Simulation summary

Ag2CuGe [P3m1, no. 156], pressure: 5 GPa; PW91 (remark: doubtful: the k-mesh, or the interpolation on it, may be too coarse); mean density of states in a window of roughly ±0.2 eV centred on EF 0.326 states/eV per atom; Fermi velocity averaged over the Fermi surface 9.091 10⁵ m/s
Ni2PAs [P-6m2, no. 187], +3% (0001) biaxial strain; BLYP; mean density of states in a window of roughly ±0.2 eV centred on EF 0.696 states/eV per atom; strain energy 14.54 meV atom⁻¹; average in-plane stress (tensile positive) 5.189 GPa
NbMoN2 [P-3m1, no. 164], +3% (0001) biaxial strain; PW91; mean density of states in a window of roughly ±0.2 eV centred on EF 0.492 states/eV per atom
NbMoS4, sheet, uniaxial strain of +1.5% in the sheet plane, transverse to the shortest primitive vector, no Poisson relaxation; r²SCAN; mean density of states in a window of roughly ±0.2 eV centred on EF 0.425 states/eV per atom
Li2PbNAs [P4/mmm]; WC; mean density of states in a window of roughly ±0.2 eV centred on EF 0.577 states/eV per atom
Ta3W2Ru5 [P4/mmm]; LDA; mean density of states in a window of roughly ±0.2 eV centred on EF 0.987 states/eV per atom
CuBr2 [P-3m1, no. 164]; GGA-PBE; mean density of states in a window of roughly ±0.2 eV centred on EF 1.943 states/eV per atom; Fermi velocity averaged over the Fermi surface 1.468 10⁵ m/s; largest atomic spin magnetic moment 0.000 μB; vs measured: CuBr2 (C2/m): ordered moment 0.39 μB (for Cu, at 1.8 K, by neutron diffraction, on a powder)
B2 RuAl [Pm-3m, no. 221]; GGA-PBE; mean density of states in a window of roughly ±0.2 eV centred on EF 0.813 states/eV per atom; Fermi velocity averaged over the Fermi surface 5.452 10⁵ m/s
LaRu3Pb2 [P6/mmm], at 3 GPa; GGA-PBEsol; mean density of states in a window of roughly ±0.2 eV centred on EF 1.127 states/eV per atom; spin polarization around the Fermi energy -11.73 %; largest atomic spin magnetic moment 0.188 μB
PtNi3GeSi3 [Pm, no. 6]; WC; mean density of states in a window of roughly ±0.2 eV centred on EF 0.300 states/eV per atom
IrCoNi2Si4 [Pm, no. 6], +1.5% (001) biaxial strain; r²SCAN; mean density of states in a window of roughly ±0.2 eV centred on EF 0.336 states/eV per atom
Hf3Nb2N5 [R-3m, no. 166]; rev-vdW-DF2; mean density of states in a window of roughly ±0.2 eV centred on EF 0.342 states/eV per atom